Simulation summary

DD-r2SCANH with spin-orbit coupling run on RaZrO₃ (space group Pm3̄m) finished: calculated bandgap energy = 5.53 eV
r2SCAN+rVV10 run on NaBiSe₂ (space group C2/c) finished: largest principal effective mass of holes = 1.35 m₀, splitting between the top two valence bands at the VBM = 0.47 eV, smallest energy separation to the next band among states near the valence band maximum = 0.17 eV, magnitude of the exchange splitting of the valence band edge = 0.00 eV
G₀W₀@r2SCAN run on Th2Te3 (space group Pnma), start: r²SCAN finished: G0W0 quasiparticle lifetime of electrons 2 eV above the Fermi level = 2.6 fs, electron IMFP at 2 eV (G0W0) = 0.1 nm, inelastic lifetime τ of 2 eV holes in the G0W0 approximation = 12.8 fs, inelastic scattering length of holes at 2 eV in the G0W0 approximation = 2.5 nm, electron IMFP at 5 eV (G0W0) = 0.4 nm
DFT (r2SCAN) run on CaYC₄ (space group I4₁/amd) finished: V/N = 14.6 Å³ per atom
a thermal average over PBEsol's bands (fitted to HSE06's, with spin-orbit coupling) run on zinc-blende SnSi, carriers: both finished: electron conductivity effective mass (HSE06) = 0.209 m₀, conductivity effective mass of holes from the HSE06 band structure = 0.297 m₀
r2SCANh run on Zn₂TeS (space group Pna2₁) finished: heat of formation = -0.79 eV/atom
DFT (r2SCAN) run on LiBa₃Ta₂O₅(BO₃)₂F (space group Amm2) finished: ε∞ = 3.58, lowest Γ-point optical vibrational wavenumber = 56 cm⁻¹, highest Γ-point phonon frequency including LO–TO splitting = 1415 cm⁻¹, lowest polar transverse optical phonon frequency ωTO = 68 cm⁻¹, birefringence Δn at zero frequency = 1.60
r2SCAN+rVV10 run on NaLiCa₄Sb₂O₂(100) surface (space group P2/m) finished: surface formation energy = 0.90 J/m²
strained cells' stresses (r2SCAN+rVV10) run on TlBiS₄ (space group Ibca), temperature: 900, bands: hse06, carriers: electrons, doping: 19 finished: longitudinal elastic constant supplied to AMSET = 63 GPa
DFT (r2SCAN) run on Zr₆TaSbO₁₇ (space group Ima2) finished: modulus of rigidity (G) = 105 GPa, Young's modulus E = 272 GPa
DFT (r2SCAN) run on KBeSb(0001) surface (space group P6₃/mmc) finished: ionization potential = 0.94 eV
DFT (r2SCAN) run on Al₂GeTe(102) surface (space group I4̄2d) finished: surface formation energy = 0.72 J/m²
r2SCAN+U run on Cu₃CoAl₂O₆ (space group P6₃/mcm) finished: heat of formation = -1.95 eV/atom
DFT (r2SCAN) run on KWO₃ (space group Pm3̄m) finished: magnetic moment per atom = 0.00 Bohr magnetons per atom
DFT (r2SCAN) run on CaPt₃O₇ (space group R3̄) finished: volumetric mass density = 7.82 g/cc, cohesive energy = 4.64 eV/atom
hybrid DFT (HSE06) run on Ga₂V₃O₈ (space group C2/c) (remark: without scattering by spins) finished: HSE06 lattice thermal conductivity in the a direction at 300 K from the phonon BTE = 21.96 W/m-K, phononic thermal conductivity κph parallel to the crystallographic b axis at 300 K from the BTE at the HSE06 level = 14.57 W/m-K, κL along c at 300 K (HSE06, phonon BTE) = 22.87 W/m-K, average isotopically pure lattice thermal conductivity at 300 K (BTE, HSE06) = 19.89 W/m-K, lattice thermal conductivity along the most conductive direction at 300 K from the Boltzmann transport equation with HSE06 = 23.30 W/m-K
DFT-PBEsol run on HfN (space group P63/mmc) finished: magnetic moment per atom = 0.00 Bohr magnetons per atom
derived from displacements and Berry phases for the dielectric response (r2SCAN+U) run on FeTaO₄ (space group I4₁md) finished: average polar-mode frequency ⟨ω⟩ = 163 cm⁻¹
DFT (r2SCAN) run on Ni₅Ga₂Te₂ (space group P3̄m1) finished: modulus of rigidity (G) = 28 GPa, Young's modulus E = 73 GPa
isotropic Eliashberg theory in r2SCAN run on Sc₆O₅N (space group P3̄m1) finished: isotropic Eliashberg Tc = 14.0 K
r2SCAN+rVV10, for the best-conducting or the mean polarisation run on Sn₂S₃ (space group R3̄m) finished: first plasmon energy Ep (best-conducting or mean polarisation) = 1.54 eV
r2SCAN+rVV10 run on MgIn₂SiP₄ (space group I4̄2m) finished: bulk modulus K = 75 GPa
r2SCAN+rVV10 run on GeSi₅ (space group I4̄m2) finished: magnetic moment per atom = 0.00 Bohr magnetons per atom
DFT (r2SCAN) run on Rb₆PtGe₂O₂S₆ (space group P1̄) finished: heat of formation = -1.28 eV/atom
r2SCAN+rVV10 run on PbFCl-type BaHCl finished: V/N = 22.9 Å³ per atom [experiment: volume = 23.32 Å³/atom (diffraction)]
Meep, on r2SCAN run on BaRe₂Os₄B₂ (space group I4/mmm), gap: HSE06 finished: best focus (BF) difference between two pitches on the photomask = 9.2 nm, dense L/S contrast of the mask = 92.5 %
DFT-PBEsol run on La₂AlI₃ (space group P3̄m1) finished: magnetic moment per atom = 0.00 Bohr magnetons per atom
HSEsol run on GaAl3Se4 (space group P3m1) finished: calculated bandgap energy = 2.00 eV
r2SCAN+rVV10 run on Lu₄C₃ (space group I4̄3d) finished: magnetic moment per atom = 0.00 Bohr magnetons per atom
DFT (r2SCAN) run on CaAgI₃(100) surface (space group C2/m) finished: surface formation energy = 0.13 J/m²
DFT (r2SCAN) run on NaSrMgGaSe₄ (space group I4̄) finished: modulus of rigidity (G) = 11.9 GPa, Young's modulus E = 32.3 GPa
DFT-PBEsol run on rock-salt SnP (space group Fm3̄m) finished: modulus of rigidity (G) = 47 GPa, Young's modulus E = 119 GPa